1. karrooite (MgTi<sub>2</sub>O<sub>5</sub>): r²SCAN a 3.738 angstrom, lattice parameter b 9.729 angstrom, lattice parameter c 10.00 angstrom, mass density 3.652 g/cm³, average nearest-neighbor distance ⟨d<sub>NN</sub>⟩ 1.891 angstrom [experimental value: a = 3.745, b = 9.749, c = 9.991 Å (powder XRD, on the paper's own axes), density = 3.66 g/cm³ (theoretical full density)]